Computed values

potassium copper oxide (KCuO2) [Cmcm, no. 63] | DD-r2SCANH with spin-orbit coupling | computed VBM–CBM gap: 4.27 eV
bismuth uranium nitride (BiU2N2) [I4/mmm, no. 139] | r2SCAN+rVV10 | V/N: 19.2 Å³/atom [experiment: volume = 19.37 Å³/atom (diffraction)]
K2Cu3RhO6 [R-3m] | r2SCAN | ΔEf: -1.05 eV/atom
manganese niobium nitride (MnNb3N4) [Pm-3m, no. 221] | r2SCAN | D_calc: 7.68 g/cm3 | atomization energy per atom: 6.21 eV/atom | density of states at the Fermi energy: 0.433 per eV per atom
yttrium aluminum boride (YAlB4) [Pbam, no. 55] | r2SCAN | net spin moment: 0.00 μ_B/atom
lithium iron phosphide (LiFeP) [P4/nmm, no. 129] | anisotropic Eliashberg theory in PBEsol | Tc (aniso. Eliashberg): 0.0 K [experiment: superconducting temperature = 6 K]
RuS2Br6 [C2/c, no. 15] | r2SCAN+rVV10 | net spin moment: 0.00 μ_B/atom
sodium indium selenide (NaInSe2) [R-3m, no. 166] | HSE06 | ΔEf: -0.93 eV/atom
gadolinium thorium germanide (GdThGe4) [P6/mmm, no. 191] | r2SCAN | maximum on-site magnetic moment: 7.09 μB | μ0M: 0.00 T | absolute spin polarisation at the Fermi level: 0.0 % | E(lowest non-FM order) − E(FM): -3 meV per magnetic atom
lithium cobalt oxide (Li3Co5O8) [C2/m, no. 12] | r2SCAN+U | V/N: 8.4 Å³/atom
Li4V5O8(AsO4)3 [Pm, no. 6] | HSE06 | maximum on-site magnetic moment: 0.69 μB | μ0M: 0.12 T | E(lowest non-FM order) − E(FM): 0.0 meV per magnetic atom
indium chromium telluride (In2CrTe4) [I4/m, no. 87] | r2SCAN | D_calc: 5.37 g/cm3 | energy relative to competing phases: 74 meV per atom | atomization energy per atom: 2.87 eV/atom